DFT results

crystal	symmetry	case	method	remark	volume [Å³ per atom]	observed
CoFeSc2	P4/mmm, No. 123	-	MACE-MPA-0 (machine-learned potential)	-	15.4	-
BiCaBaBr	R-3m, No. 166	-	SevenNet-0 (machine-learned potential)	-	40.6	-
SnHgCu2S2Se2	P1, No. 1	at 4 GPa	r2SCAN	-	21.7	-
C14H14N4O6	P-1, No. 2	at 6 GPa	r2SCAN+rVV10	-	7.3	C14H14N4O6 (P-1) at ambient pressure: volume = 9.08 Å³/atom (100 K, diffraction)
Sc2FeGe4Sn2	I4/mmm, No. 139	-	PBEsol	-	18.9	-
Sn6AuPd	R-3, No. 148	-	HSE06	-	24.7	-
Ti6ZnSn	P4/mmm	-	r2SCAN	-	17.0	-
GaCrMoC	P-3m1, No. 164	-	r2SCAN	-	12.0	-
Si5GeSn4	R3m, No. 160	-0.5% biaxial strain in the (10-10) plane	PBEsol	-	25.6	-
GaCd3Sr4	Pmm2, No. 25	-	r2SCAN+SOC	-	34.1	-
Sn4ZnSe5	R-3m, No. 166	-	PBEsol	-	24.7	-
RhIrGe4	P4/mmm, No. 123	-	PBEsol	-	17.0	-
MnCuSi	Cm	-	SevenNet-l3i5 (machine-learned potential)	-	11.8	-
AgNi4Se8	F-43m, No. 216	+0.8% uniaxial strain along [111]	r2SCAN	-	20.3	-
AgRbBr3	I4/m, No. 87	+1% uniaxial strain along [100]	PBEsol	-	30.0	-
Al2CoPt2MnTi2	C2, No. 5	-	PET-OMat-S (machine-learned potential)	not the ground state	13.9	-
Mo3Ta	Immm, No. 71	-	EAM (force field)	-	16.1	-
AuPt5	P-62m, No. 189	-	EAM (force field)	-	15.5	-
Al2B3As3Sb2	Imm2, No. 44	+1% uniaxial strain along [010]	PBEsol	-	18.9	-
Au2Pd6V	C2/m, No. 12	-	PBEsol	-	14.8	-
Cs4PtO4	C2/m	-3% biaxial strain in the (001) plane	PBEsol	-	22.6	-
BiAuS2	R-3m, No. 166	-	PBEsol	-	20.8	-
Bi2Na3Cs3	P3m1, No. 156	-	SG4	-	43.7	-
W4Se5Te3	Cm, No. 8	+3.6% uniaxial strain along [010]	rev-vdW-DF2	-	23.0	-